Computed values

| Formula | Symmetry | Case | Functional | Remark | Result | experiment |
|---|---|---|---|---|---|---|
| Hf3AlB8 | P6/mmm | - | PBEsol | - | DOS within ~0.4 eV of EF 0.140 states/eV per atom; Hill shear modulus 213.0 GPa; E_Hill 497.3 GPa; single-crystal elastic constant C11 575.0 GPa; single-crystal elastic constant C12 105.2 GPa; single-crystal elastic constant C13 116.7 GPa | - |
| wurtzite beryllia | - | at 6 GPa | HSE06@PBE | - | theoretical electronic band gap 9.81 eV | BeO (P63mc) at ambient pressure: band gap 10.5 eV (300 K, average over anisotropy) |
| rutile stannic oxide | - | under biaxial strain of +1.5% in the (001) plane, other dimensions fixed | TPSS | - | harmonic mean of the directional hole effective masses 1.454 m_0; E_strain 6.133 meV/atom; average in-plane stress (tensile positive) 5.361 GPa | - |
| B2NAs | P-4m2 | -1% biaxial strain in the (100) plane | PBEsol | - | volume per atom 9.3 A^3/atom | - |
| ZrMoN | P3m1 | - | r2SCAN | - | ρ × λ (directional average) 14.49 10⁻¹⁶ Ω m²; basal-plane resistivity scaling figure of merit (ρ0λ) 14.53 10⁻¹⁶ Ω m²; ρ × λ parallel to the c axis 14.41 10⁻¹⁶ Ω m²; Poisson's ratio (Hill) 0.281; longitudinal wave speed cL in a polycrystal 6.856 km s⁻¹; transverse sound velocity vt of the polycrystalline aggregate 3.782 km s⁻¹ | - |
| Nb3V | Fm-3m | - | PET-OMAD-S (machine-learned potential) | - | transverse sound velocity vt of the polycrystalline aggregate 1.457 km s⁻¹; θD from the mean sound velocity 194.2 K | Nb0.75V0.25 (alloy, Im-3m): Debye temperature 278 K (calorimetric) |
| w-aluminum nitride | - | under biaxial strain of +2% in the (0001) plane | MEAM (force field) | - | volume per atom 10.6 A^3/atom | unstrained AlN (P63mc): volume 10.43 Å³/atom (diffraction) |
| Ti2CuAl | P4/mmm | - | MACE-MPA-0 (machine-learned potential) | - | volume per atom 15.1 A^3/atom | - |
| Be (beryllium) | P6_3/mmc | at 2.5 GPa | PBEsol | - | change in cell volume -1.926 % | - |
| HfTaCN | P3m1 | - | PBEsol | - | mass per unit volume 14.29 g/cm^3; nearest-neighbor distance averaged over all atoms 2.216 Å; unit-cell parameter a 3.096 Å; lattice parameter c 5.395 Å; ⟨d⟩ from the Hf site to its 6 NNs 2.266 Å | - |
| zincblende aluminum arsenide | F-43m | - | PET-OMat-S+D3(BJ) (machine-learned potential) | without LO-TO splitting | top zone-centre optical mode 360 cm^-1 | highest zone-centre phonon 363 cm⁻¹ (zinc blende, Raman) |
| zincblende indium(III) phosphide | F-43m | at 2 GPa | PBEsol | - | single-crystal elastic constant C44 43.68 GPa; Poisson's ratio (Hill) 0.315; longitudinal wave speed cL in a polycrystal 4.917 km s⁻¹; transverse sound velocity vt of the polycrystalline aggregate 2.556 km s⁻¹; θD from the mean sound velocity 292.7 K | InP (F-43m) at ambient pressure: C44 45.6 GPa (298 K), longitudinal speed of sound 5.13 km/s, transverse speed of sound 3.1 km/s, Debye temperature 321 K; InP (zincblende, F-43m): Poisson's ratio 0.369 (300 K, stress and strain within {111} plane; derived from measured elastic constants, ultrasonic wave velocity) |
| MgGeN2 | P3m1 | - | r2SCAN | without LO-TO splitting | top zone-centre optical mode 844 cm^-1 | - |
| fluorite-type cobalt disilicide | Fm-3m | - | PET-MAD-S 1.6 (machine-learned potential) | - | volume per atom 12.5 A^3/atom | volume 12.87 Å³/atom (diffraction) |
| Li3Sb (lithium antimonide) | Fm-3m | - | PBEsol | - | bulk modulus B 34 GPa | - |
| RuO2 | P42/mnm | +3% biaxial strain in the (001) plane | GFN1-xTB (tight binding) | - | E_strain 17.35 meV/atom; average in-plane stress (tensile positive) 7.324 GPa | - |
| TaP (tantalum phosphide) | I4_1md | at 4 GPa | PBEsol | - | change in cell volume -1.741 % | - |
| Na2HgSe2 | I4/mmm | - | r2SCAN | - | average electron effective mass 0.30 m_0 | - |
| TlBr (thallium(I) bromide) | Fm-3m | cell parameters taken from TlCl | GW (G0W0@PBE) | - | theoretical lowest direct band-gap energy E_dir 2.407 eV | unstrained TlBr (CsCl structure, Pm-3m): smallest direct gap 3.02 eV (4.2 K, X6+ to X6-) |
| rocksalt sodium fluoride | Fm-3m | - | PBE | - | volume per atom 13.0 A^3/atom | volume 12.49 Å³/atom (341 K, diffraction) |
| alpha-molybdenum diboride | P6/mmm | - | PBEsol | - | volume per atom 8.6 A^3/atom | volume 8.36 Å³/atom (diffraction) |
| cubic magnesium silicide | - | under biaxial strain of -0.8% in the (001) plane | PBEsol | - | mass per unit volume 2.043 g/cm^3; nearest-neighbor distance averaged over all atoms 2.725 Å; minimum first-shell distance around Si 2.725 Å; longest Si bond length in the first coordination shell 2.725 Å; strain component in the direction normal to (001) 0.343 % | unstrained Mg2Si (Fm-3m): density 1.9 g/cm³ |
| Ti2GaC MAX phase | - | cell parameters taken from Ti2AlC | PBE | - | DOS within ~0.2 eV of EF 0.335 states/eV per atom | - |
| fcc aluminum | - | at 10 GPa | PBE | - | volume per atom 14.9 A^3/atom | Al (Fm-3m) at ambient pressure: volume 16.60 Å³/atom (diffraction) |